Computed values

Within r2SCAN, NbMoN2 (space group P-6m2) (+4.5% shear strain between [0001] and [1-100]) is found to have an electronic density of states near the Fermi level (within about 0.2 eV) of 0.397 states/eV per atom, a strain energy per atom of 17.35 meV per atom and a shear stress component of 11.85 GPa.
Within r2SCAN, hcp palladium is found to have a cell volume per atom of 15.1 Å³/atom. Experiment gives Pd (Fm-3m) a volume of 14.75 Å³/atom (diffraction).
Within r2SCAN, the scandium cadmium indium oxide ScCdInO$_4$ (space group R3m) is found to have an electron effective mass of 0.28 m_0.
tantalum carbide (space group P6$_3$/mmc) was studied in MACE-MPA-0 (machine-learned potential), where its ΔH$_f$ equals -0.35 eV per atom. In experiments on TaC (cubic, Fm-3m), the formation enthalpy is -143.1 kJ/mol (298 K).